DFT results

We ran PBE+D3(BJ) on monoclinic WMo2S6 (tungsten molybdenum sulfide) (Cm, monoclinic) and found that its cell parameter a is 5.464 Å, its length of lattice vector b is 9.465 Å, its c is 6.270 Å, its crystallographic density Dx is 6.080 g/cc, its average distance from each atom to its closest neighbor is 2.401 Å and its conventional unit cell angle β is 106.9 deg.
When a sheet of Nb2Ta2TeSe7 is calculated with DFT (PBEsol), the cell parameter a is 6.899 Å, the length of lattice vector b is 11.95 Å, the average distance from each atom to its closest neighbor is 2.597 Å, the thickness t measured between outermost atomic centres is 3.584 Å and the average bond length from Nb to its 6 closest atoms is 2.605 Å.
We ran DFT (PBEsol) on PbCl2-type CaF2 and found that its cell parameter a is 5.902 Å, its length of lattice vector b is 3.561 Å, its c is 6.949 Å, its crystallographic density Dx is 3.551 g/cc, its average distance from each atom to its closest neighbor is 2.299 Å and its shortest interatomic contact is 2.284 Å. As measured, it has a = 6.018, b = 3.614, c = 7.023 Å (single crystal, single-crystal X-ray diffraction, on the paper's own axes). As measured, CaF2 (fluorite, Fm-3m) has a density of 3.2 g/cm³ (specific gravity).
We ran DFT (r2SCAN) on the Si_As defect in tetragonal Ga3AsSb2 (I-4m2, tetragonal) (1 in every 5 substituted) and found that its cell parameter a is 4.230 Å, its c is 17.86 Å, its avg. dopant–NN distance (4 neighbors) is 2.435 Å and its relative change in mean atomic volume is -0.437 %.
We ran DFT (r2SCAN) on the Si_N defect (site 3 of 3) in trigonal Sc5InN6 (scandium indium nitride) (P-3m1, trigonal) (16.7% Si doping) and found that its cell parameter a is 3.230 Å, its c is 17.12 Å, its avg. dopant–NN distance (6 neighbors) is 2.812 Å and its relative change in mean atomic volume is 10.41 %.
We ran DFT (r2SCAN) on Ge substituting for As (site 3 of 4) in GaAl5As6 (Pmm2) (1 in 24) and found that its cell parameter a is 4.005 Å, its length of lattice vector b is 12.03 Å, its c is 5.708 Å, its avg. dopant–NN distance (4 neighbors) is 2.440 Å and its relative change in mean atomic volume is 0.192 %.
We ran DFT (PBE) on tetragonal Nb2SiC (P4/mmm, tetragonal) and found that its cell parameter a is 3.422 Å, its c is 4.850 Å, its crystallographic density Dx is 6.606 g/cc, its average distance from each atom to its closest neighbor is 2.420 Å and its shortest interatomic contact is 2.420 Å.
When the Ba_La defect (site 3 of 4) in trigonal La4Y2O9 (lanthanum yttrium oxide) (P3m1, trigonal) (1 in every 12 substituted) is calculated with DFT (PBE), the cell parameter a is 3.868 Å, the c is 18.37 Å, the avg. dopant–NN distance (4 neighbors) is 2.547 Å and the relative change in mean atomic volume is 1.183 %.
We ran DFT (r2SCAN) on the Ag_Pd defect in orthorhombic PdNiSi2 (palladium nickel silicide) (Pmn2_1, orthorhombic) (1 in every 8 substituted) and found that its cell parameter a is 3.419 Å, its length of lattice vector b is 5.386 Å, its c is 5.874 Å, its avg. dopant–NN distance (10 neighbors) is 2.628 Å and its relative change in mean atomic volume is 0.787 %.
We ran DFT (PBE) on tetragonal SrHBr (P4/nmm, tetragonal) and found that its cell parameter a is 4.238 Å, its c is 7.442 Å, its crystallographic density Dx is 4.187 g/cc, its average distance from each atom to its closest neighbor is 2.758 Å and its average bond length from Br to its 9 closest atoms is 3.303 Å. As measured, SrHBr (P4/nmm) has a = 4.226 Å (powder, Guinier X-ray diffraction) and a density of 4.24 g/cm³ (PbFCl type).
We ran DFT (PBEsol) on trigonal ZnCd2SeTe2 (P3m1, trigonal) and found that its cell parameter a is 4.377 Å, its c is 21.57 Å, its crystallographic density Dx is 5.794 g/cc, its average distance from each atom to its closest neighbor is 2.639 Å and its average bond length from Zn to its 4 closest atoms is 2.603 Å.
When the P_O defect (site 2 of 3) in orthorhombic CO2 (Ima2, orthorhombic) (4.17% P doping) is calculated with DFT (PBEsol), the cell parameter a is 8.650 Å, the length of lattice vector b is 6.630 Å, the c is 4.037 Å, the avg. dopant–NN distance (2 neighbors) is 1.860 Å and the relative change in mean atomic volume is 4.230 %.
When orthorhombic ordered W0.5Mo0.5O3 (Amm2, orthorhombic) is calculated with DFT (PBEsol), the cell parameter a is 7.372 Å, the length of lattice vector b is 5.491 Å, the c is 5.523 Å, the crystallographic density Dx is 5.581 g/cc and the average bond length from Mo to its 4 closest atoms is 1.803 Å.
We ran DFT (PBE) on Nb substituting for Ti in ZrTi2N3 (I4/mmm) (1 in 10) and found that its cell parameter a is 3.115 Å, its c is 13.19 Å, its avg. dopant–NN distance (6 neighbors) is 2.238 Å and its relative change in mean atomic volume is 0.638 %.
We ran DFT (PBE) on tetragonal HfSiSe (P4/nmm, tetragonal) and found that its cell parameter a is 3.553 Å, its crystallographic density Dx is 8.138 g/cc, its average distance from each atom to its closest neighbor is 2.679 Å and its shortest interatomic contact is 2.513 Å. In the lab, it shows a = 3.63, c = 8.32 Å and a density of 8.65 g/cm³ (tetragonal, X-ray density).
When the Si_Ga defect in CuPt-ordered Ga0.5Al0.5As (1 in every 7 substituted) is calculated with DFT (PBE), the cell parameter a is 4.061 Å, the c is 19.90 Å, the avg. dopant–NN distance (4 neighbors) is 2.432 Å and the relative change in mean atomic volume is 0.207 %.
When trigonal LaAl2Pb2 intermetallic (P-3m1, trigonal) is calculated with DFT (PBE), the cell parameter a is 4.965 Å, the c is 6.795 Å, the crystallographic density Dx is 6.952 g/cc, the average distance from each atom to its closest neighbor is 2.983 Å and the shortest interatomic contact is 2.886 Å.
When the F_O defect (next to 2 Ta and 1 Y) in monoclinic YScTa2O8 (yttrium scandium tantalum oxide) (P2, monoclinic) (12.5% F doping) is calculated with DFT (r2SCAN), the cell parameter a is 4.984 Å, the length of lattice vector b is 5.615 Å, the c is 5.260 Å, the avg. dopant–NN distance (3 neighbors) is 2.232 Å and the relative change in mean atomic volume is 0.304 %.
We ran DFT (r2SCAN) on Sb substituting for Sn (site 1 of 4) in SnSi2 (P3m1) (1 in 12) and found that its cell parameter a is 4.101 Å, its c is 20.34 Å, its avg. dopant–NN distance (4 neighbors) is 2.601 Å and its relative change in mean atomic volume is 0.052 %.
When orthorhombic LiMnO2 (lithium manganese oxide) (Fddd, orthorhombic) is calculated with DFT (PBEsol), the cell parameter a is 7.895 Å, the length of lattice vector b is 7.957 Å and the c is 9.173 Å.
When monoclinic Pt3TeS3Se2 (Cm, monoclinic) is calculated with PBE+D3(BJ), the cell parameter a is 11.45 Å, the length of lattice vector b is 3.730 Å and the c is 8.006 Å.
We ran DFT (PBE) on the Pd_Ni defect in orthorhombic NiAl intermetallic (Cmmm, orthorhombic) (biaxial ε∥ = -2% on (110), 6.25% Pd) and found that its cell parameter a is 4.010 Å, its length of lattice vector b is 4.180 Å, its c is 2.836 Å, its avg. dopant–NN distance (8 neighbors) is 2.549 Å and its relative change in mean atomic volume is 1.025 %.
We ran DFT (PBE) on tetragonal LiAgSnAs2 (lithium silver tin arsenide) (P-4m2, tetragonal) and found that its cell parameter a is 4.440 Å, its c is 6.018 Å, its crystallographic density Dx is 5.365 g/cc, its average distance from each atom to its closest neighbor is 2.673 Å and its average bond length from As to its 6 closest atoms is 2.700 Å.
When ScYO3 (R3c) is calculated with DFT (r2SCAN), the cell parameter a is 5.571 Å and the c is 14.41 Å.
We ran DFT (PBE) on the Fe_Ga defect in rhombohedral ordered In0.75Ga0.25As (R3m, rhombohedral) (1 in every 4 substituted) and found that its cell parameter a is 4.299 Å, its c is 42.04 Å, its avg. dopant–NN distance (4 neighbors) is 2.488 Å and its relative change in mean atomic volume is -0.560 %.
We ran DFT (r2SCAN) on the P_C defect in trigonal Zr2HfCN2 (P-3m1, trigonal) (1 in every 4 substituted) and found that its cell parameter a is 3.298 Å, its c is 8.075 Å, its avg. dopant–NN distance (6 neighbors) is 2.452 Å and its relative change in mean atomic volume is 3.477 %.
When the In_Re defect in orthorhombic ReMoS2Te2 (Imm2, orthorhombic) (1 in every 4 substituted) is calculated with DFT (r2SCAN), the cell parameter a is 7.500 Å, the length of lattice vector b is 7.223 Å, the c is 10.48 Å, the avg. dopant–NN distance (3 neighbors) is 2.662 Å and the relative change in mean atomic volume is 6.067 %.
We ran PBE+D3(BJ) on PdNb2S3Se3 (Cm) and found that its cell parameter a is 11.99 Å, its length of lattice vector b is 3.279 Å, its c is 10.07 Å, its crystallographic density Dx is 5.819 g/cc, its average distance from each atom to its closest neighbor is 2.459 Å and its conventional unit cell angle β is 115.6 deg.
We ran rev-vdW-DF2 on the Sb_Mo defect (site 2 of 4) in trigonal ordered MoS0.25Te1.75 (P3m1, trigonal) (1 in every 12 substituted) and found that its cell parameter a is 3.559 Å, its c is 27.36 Å, its avg. dopant–NN distance (6 neighbors) is 2.861 Å and its relative change in mean atomic volume is 2.979 %.
We ran DFT (PBE) on NaGaSe2 (I4/mcm) and found that its cell parameter a is 7.691 Å, its c is 6.454 Å, its crystallographic density Dx is 4.361 g/cc, its average distance from each atom to its closest neighbor is 2.657 Å and its shortest interatomic contact is 2.468 Å.
We ran r²SCAN+D3(BJ) on WMoS2Te2 (Cm) and found that its cell parameter a is 14.03 Å, its length of lattice vector b is 3.342 Å, its c is 5.783 Å, its crystallographic density Dx is 7.488 g/cc, its average distance from each atom to its closest neighbor is 2.505 Å and its conventional unit cell angle β is 101.4 deg.
When the Al_Zn defect in cubic ordered Mg0.75Zn0.25O (Pm-3m, cubic) (1 in every 4 substituted) is calculated with DFT (PBEsol), the cell parameter a is 4.242 Å, the avg. dopant–NN distance (6 neighbors) is 1.950 Å and the relative change in mean atomic volume is 0.955 %.